| compound | space group | system | method | remark | theoretical energy gap [eV] | experiment |
|---|---|---|---|---|---|---|
| antimony tritelluride (Sb2Te3) | P-3m1, No. 164 | +1% [1-100] uniaxial strain | PBEsol+D3(BJ) | - | 0.2 | unstrained Sb2Te3 (R-3m): band gap = 0.28 eV |
| C4H20B4Cl2N2O6 | P-1, No. 2 | at 3 GPa | HSE06+D3 | - | 5.2 | - |
| ZrLiCsF6 | P312, No. 149 | (0001) biaxial strain, ε = -1.5% | evGW0@r²SCAN | - | 11.0 | - |
| CI2Se4 | Pna2_1, No. 33 | - | r²SCAN+rVV10 | - | 1.7 | - |
| Mg2Sn3O8 | C2/m | - | r²SCAN+D3(BJ)-ATM | - | 3.1 | - |
| WNi2 | Cmcm | +2% biaxial strain in the (001) plane, other dimensions held | GGA-PBEsol | - | 0.0 | - |
| C8H5ClN4 | P-1, No. 2 | (001) biaxial strain, ε = -0.5% | DD-r²SCANH | - | 5.1 | - |
| r-boron nitride | R3m, No. 160 | at 4.5 GPa | B3LYP | - | 5.6 | BN (3-layer polytype, R3m) at ambient pressure: optical gap = 5.95 eV (8 K, micro-photoluminescence) |
| CoNbTa | P4/nbm, No. 125 | - | r²SCAN+rVV10 | - | 0.0 | - |
| Na4CdZnSn2 | C2/m | - | GGA-PBEsol | - | 0.0 | - |
| Pb2PdAgPt4 | C2/m, No. 12 | lattice fixed to that of Pt4AgPdGe2 | HSE | - | 0.0 | - |
| Mo7Nb | P4/mmm, No. 123 | at 5 GPa | r²SCAN | - | 0.0 | - |
| Pt2Co | I4_1/amd, No. 141 | collinear AFM, moments changing sign from one (110) plane to the next | GGA-PBEsol | - | 0.0 | - |
| arsenic(V) chloride (AsCl5) | C2/m, No. 12 | at 0.5 GPa | GW (G0W0 from r²SCAN) | - | 3.1 | - |
| MgTiAg4 | Cmmm | -1.5% uniaxial strain along [100] | GGA-PBEsol | - | 0.0 | - |
| In2TlCsICl3 | P1, No. 1 | P1 site ordering, fraction of unlike pairs = 45% | HISS | - | 3.2 | - |
| LaBaSe2F | P4/nmm, No. 129 | - | rVV10 | - | 0.3 | - |
| NiAg8 | I4/mmm, No. 139 | (001) biaxial strain, ε = +3% | r²SCAN+rVV10 | - | 0.0 | - |
| Ni2AgCuIn2 | P-6m2 | - | r²SCAN+rVV10 | - | 0.0 | - |
| Pt8Rh | I4/mmm, No. 139 | +1.5% [001] uniaxial strain | HSEsol | - | 0.0 | - |
| PbAl2O4 | P21/m | on the lattice of CaAl2O4 | HSEsol | - | 4.0 | - |
| Ga2IrHf5 | I4/mmm, No. 139 | - | optB88-vdW | - | 0.0 | - |
| Ir3Mo | P6_3/mmc, No. 194 | +3% [1-100] uniaxial strain | GGA-PBEsol | - | 0.0 | - |
| InNiPtMg | F-43m, No. 216 | at 8 GPa | GGA-PBEsol | - | 0.0 | - |
| zirconium silicon sulfide (ZrSiS) | P4/nmm, No. 129 | (110) biaxial strain, ε = -2% | r²SCAN | - | 0.0 | unstrained ZrSiS (tetragonal layered, P4/nmm): band gap = 0 eV (metallic, no gap) |
| AlRbP | C2/m, No. 12 | -1.6% [010] uniaxial strain | GLLB-SC | - | 1.8 | - |
| Sn3Se2Te4 | P-6m2, No. 187 | - | HSE | - | 0.0 | - |
| cubic Laves phase Ir2U | - | - | HSE | - | 0.0 | band gap = 0 eV (a metal, no gap) |
| Pt2Ge3Se5 | R-3m, No. 166 | - | r²SCAN | - | 0.0 | - |
| Cu3BaO4 | Cmmm, No. 65 | +0.75% [001] uniaxial strain | HSE | doubtful | 2.6 | - |
| beta-acetonitrile (methyl cyanide) | Cmc2_1, No. 36 | at 2 GPa | HSE06+D3 | - | 7.7 | - |
| HgPbSSe | P2/m, No. 10 | - | OFR2 | - | 0.0 | - |